Within GGA-PBEsol, rutile tin(IV) oxide (No. 136) (-1% axial strain in the [001] direction) is found to have a calculated bandgap energy of 0.9 eV. When unstrained SnO2 (rutile, P42/mnm) is measured, the band gap is 3.59 eV (direct forbidden).

Within r²SCAN, ordered TiSi0.5Ge0.5 (No. 187) ((0001) biaxial strain, ε = -1.6%) is found to have a calculated bandgap energy of 0.0 eV.

Within PBE0@PBE, WMoO6 (Amm2) is found to have a calculated bandgap energy of 3.7 eV.

Within r2SCAN+rVV10, Sc2GaAlO6 (No. 8) (constrained to the In2GaAlO6 lattice) is found to have a calculated bandgap energy of 4.1 eV.

Within GGA-PBE, HfZr2TiO8 (I-42m) is found to have a calculated bandgap energy of 3.4 eV.

Within revPBE, Ta3Mo4 (No. 12) is found to have a calculated bandgap energy of 0.0 eV.

Al2PAs (R3m) was studied in GW (G0W0@PBE), where its calculated bandgap energy equals 2.1 eV.

Within GGA-PBEsol, SnGe6SeTe6 (No. 8) (+4.5% [100] uniaxial strain, lateral dimensions fixed) is found to have a calculated bandgap energy of 0.3 eV.

Within HSE06@PBE, WS2 (P63/mmc) (+1.5% biaxial strain in the (0001) plane) is found to have a calculated bandgap energy of 1.3 eV. Experimentally, unstrained WS2 (P63/mmc) has a band gap of 1.35 eV (indirect).

Within HSE06, distorted inverse spinel lithium copper vanadate is found to have a calculated bandgap energy of 3.0 eV. Experiment gives it an optical gap of 2.15 eV (single crystal, along b, ellipsometry on cooling).

Within PBE+D3(BJ), Bi2Se (P-3m1) (+2.4% uniaxial strain along [11-20]) is found to have a calculated bandgap energy of 0.0 eV.

Within LDA, ZrRu2Nb2N5 (No. 44) is found to have a calculated bandgap energy of 0.0 eV.

Within LDA, ordered WGe0.5Si1.5 (No. 6) (+3% [001] uniaxial strain, lateral dimensions fixed) is found to have a calculated bandgap energy of 0.0 eV.

Within HSE06, barium hydride iodide (No. 129) (shear strain of +3.38% between the [100] and [001] directions) is found to have a calculated bandgap energy of 3.8 eV.

Within GLLB-SC, MgZn3S2Se2 (P3m1) (at 8 GPa) is found to have a calculated bandgap energy of 3.6 eV.

elemental sulfur (No. 152) ((0001) biaxial strain, ε = +0.75%) was studied in revPBE+D3, where its calculated bandgap energy equals 1.8 eV. As measured, unstrained S (Fddd) has a band gap of 2.65 eV (298 K).

Within PBE0@PBE, ordered Mg0.5Zn0.5O (No. 115) is found to have a calculated bandgap energy of 4.5 eV. Experiment gives Mg0.5Zn0.5O (alloy) a band gap of 4.5 eV (film).

Within HSE06, La2YLuO6 (No. 156) is found to have a calculated bandgap energy of 5.1 eV.

Within GGA-PBEsol, magnesium hafnate (No. 140) is found to have a calculated bandgap energy of 2.0 eV.

cubic columbium carbide ((001) biaxial strain, ε = +0.8%) was studied in PBE+SOC, where its calculated bandgap energy equals 0.0 eV. Measurements on unstrained NbC (NaCl type, Fm-3m) find a band gap of 0 eV (a metal, no gap).

Within GW (G0W0@PBEsol), ordered WS1.5Te0.5 (No. 26) (-3.6% axial strain in the [100] direction) is found to have a calculated bandgap energy of 1.1 eV.

TlGaSTe (No. 69) was studied in AM05, where its calculated bandgap energy equals 0.0 eV.

ordered MoS1.5Se0.5 (No. 31) was studied in optB88-vdW, where its calculated bandgap energy equals 0.8 eV. In experiments on MoS1.5Se0.5 (alloy, P63/mmc), the optical gap is 1.79 eV (1 layer, photoluminescence).

lanthanum aluminium oxide (No. 74) (-1% axial strain in the [001] direction) was studied in vdW-DF, where its calculated bandgap energy equals 4.0 eV. Experimentally, unstrained LaAlO3 (perovskite) has a band gap of 5.6 eV (d-state bandgap).